Calculated properties

compound & symmetry & case & method & bulk modulus B [GPa] & lab value \\
\hline
HgIBr & Pna21 & - & r2SCAN+rVV10 & 12 & - \\
BaAg2C4 & P4/mmm & - & r2SCAN+rVV10 & 41 & - \\
LiBr & R-3 & - & PBE & 9 & LiBr (Fm-3m): bulk modulus 26.3 GPa (4.2 K) \\
ThPa2Hf2P5 & R-3m & - & r2SCAN & 137 & - \\
Cs2CuCo(CN)6 & Fm-3m & - & r2SCAN+rVV10 & 50 & - \\
Heusler Co2TiSi & - & - & r2SCAN & 218 & - \\
GdNb2BeB5 & P63/mmc & - & r2SCAN & 224 & - \\
Ti3RuPd4 & P4/mmm & - & r2SCAN & 190 & - \\
Na3AgAu2Bi2 & C2/m & - & r2SCAN+rVV10 & 33 & - \\
Ti3Cu & P4/mmm & - & PBE & 119 & - \\
orthorhombic perovskite BaTiO3 & - & - & r2SCAN & 119 & bulk modulus 116 GPa (orthorhombic perovskite, 225 K, high-pressure neutron powder diffraction) \\
LaRh2Be2 & I4/mmm & ISPIN = 1 & r2SCAN & 74 & - \\
Pd2Cu3Zn2 & R-3m & - & r2SCAN & 152 & - \\
Be2AlB2 & I4/mmm & - & r2SCAN & 164 & - \\
ScZnGa & P63mc & - & r2SCAN & 91 & - \\
K3BAs2 & Immm & - & r2SCAN & 18 & - \\
KTaO3 & Pm-3m & - & PBE & 188 & bulk modulus 235 GPa (cubic perovskite, adiabatic) \\
α-Pt2Si & - & - & r2SCAN & 228 & - \\
Pd2Zn & Pnma & - & r2SCAN & 166 & - \\
CuHf2N2 & I4/mmm & ISPIN = 1 & r2SCAN & 226 & - \\
YRhGe & Pnma & - & r2SCAN & 127 & - \\
Li3Zr6Cl11 & P-3m1 & - & r2SCAN & 48 & - \\
Ag3B5O9 & P212121 & - & r2SCAN & 81 & - \\
CsAlGe3O8 & P-3m1 & - & r2SCAN+rVV10 & 66 & - \\